DFT results

Calculations on Zr₆N₇(130) [Cmcm, orthorhombic] with r2SCAN meta-GGA yield a surface energy per unit area of 1.63 J m-2.

Calculations on Mn₂Nb [P6₃/mmc, hexagonal] with r2SCAN+rVV10 yield an elastic shear modulus of 103 GPa and a tensile modulus of 238 GPa.

Calculations on β-gold monoselenide [C2/m, monoclinic] with optB86b-vdW yield a mean atomic volume of 23.1 Å^3/atom. In experiments on it, the volume is 23.02 Å³/atom (diffraction).

With DFT (PBEsol), we obtain for FePd3Si2 [P21/m] a largest local moment of 1.61 Bohr magnetons, a saturation magnetisation μ_0M_s of 0.00 T, a magnitude of the spin polarization at the Fermi level of 0.00 % and an energy advantage of parallel spin alignment over the best alternative arrangement of -10 meV per magnetic atom.

Calculations on Ti₃GaN₂ [P6₃/mmc, hexagonal] with r2SCAN meta-GGA yield a heat of formation of -1.52 eV per atom.

With r2SCAN meta-GGA, we obtain for TlV₄LiC₄₂S₈ [P1, triclinic] a mean atomic volume of 12.7 Å^3/atom.

Calculations on NiY₂F₈ [C2/m, monoclinic] with r2SCAN+U yield a D_calc of 4.51 g/cc and an E_compound − E_competing phases of 49 meV atom⁻¹.

Calculations on NiIrCl5 [P-1] with r2SCAN+U+rVV10 yield a D_calc of 5.02 g/cc and an E_compound − E_competing phases of 127 meV atom⁻¹.

Calculations on CaSb₄Te₄ [P3̄m1, trigonal] with r2SCAN+rVV10 yield an elastic shear modulus of 22 GPa and a tensile modulus of 55 GPa.

With r2SCAN meta-GGA, we obtain for the (21-30) surface of Ca2MnAl3 [P63/mmc] an electron work function of 3.40 eV.

With r2SCAN meta-GGA, we obtain for Ni₆WTa(011) [Pmm2, orthorhombic] (spin-unpolarized) a surface energy per unit area of 2.88 J m-2.

With r2SCAN+U, we obtain for CrNa₂Cl₄ [P2₁/c, monoclinic] a heat of formation of -1.77 eV per atom.

Calculations on PbMnO₃ (lead manganite) [R3̄c, rhombohedral] with r2SCAN+U+rVV10 yield a largest local moment of 3.04 Bohr magnetons, a saturation magnetisation μ_0M_s of 0.62 T, a magnitude of the spin polarization at the Fermi level of 82 % and an energy advantage of parallel spin alignment over the best alternative arrangement of 62.5 meV per magnetic atom.

With r2SCAN+rVV10, we obtain for SnZnAg₂S₃ [Cm, monoclinic] a heat of formation of -0.43 eV per atom.

Calculations on SbI₂Cl [Pnma, orthorhombic] with r2SCAN+rVV10 yield a D_calc of 4.46 g/cc, an E_compound − E_competing phases of 42 meV atom⁻¹ and an atomisation energy per atom of 2.32 eV per atom.

Calculations on VGa₃O₇ [C2, monoclinic] with r2SCAN meta-GGA yield a D_calc of 5.27 g/cc, an E_compound − E_competing phases of 56 meV atom⁻¹ and an atomisation energy per atom of 5.17 eV per atom.